Within hybrid DFT (HSE06), CdZnTe2 in Pmm2 (+2% biaxial strain in the (001) plane, other dimensions held) (remark: without LO-TO splitting) is found to have a top optical phonon of 179 cm-1.
In the lab, unstrained GaAs (F-43m) shows a highest zone-centre phonon of 269.1 cm⁻¹ (polycrystal, 295 K, micro-Raman). tetragonal gallium arsenide GaAs in #136 (+1.2% biaxial strain in the (001) plane) was studied in hybrid DFT (HSE06) (remark: without LO-TO splitting), where its top optical phonon equals 278 cm-1.